SrBiSe2F, atomically thin sheet / DFT-LDA / ionization potential (IP): 5.43 eV
cubic CO2 (carbon dioxide) [Fd-3m] / DFT-LDA (remark: without LO-TO splitting) / highest optical phonon frequency at Γ: 1405 cm^-1 [experiment: CO2 (alpha-CO2 (cubic), Pa-3): highest zone-centre phonon 2344 cm⁻¹ (film, 65 K, infrared transmission spectroscopy)]
ZnCdPbO3 [P4mm], at 3 GPa / DFT-LDA / cell volume per atom: 13.8 Å³/atom
VOBr, sheet, +4% biaxial strain in its plane / optB86b-vdW+U / ionization potential (IP): 6.50 eV
orthorhombic SnGeTiSiO8 [Imm2] / GGA-PBEsol / formation energy per atom: -2.27 eV atom⁻¹
LaLuAl2O6 [I-42m] / GGA-PBEsol / hole eff. mass (directional harmonic avg.): 1.043 m₀
ZrTi3O8 [P2/m], -1% biaxial strain in the (010) plane / GGA-PBEsol / energy relative to the unstrained structure: 2.514 meV/atom / avg. in-plane stress (+ = tension): -3.714 GPa
SnSSe, atomically thin sheet, biaxially strained in plane by -0.8% / GGA-PBE / hole eff. mass (directional harmonic avg.): 0.362 m₀ / energy relative to the unstrained structure: 1.332 meV/atom / avg. in-plane σ_2D (tension > 0): -0.650 N/m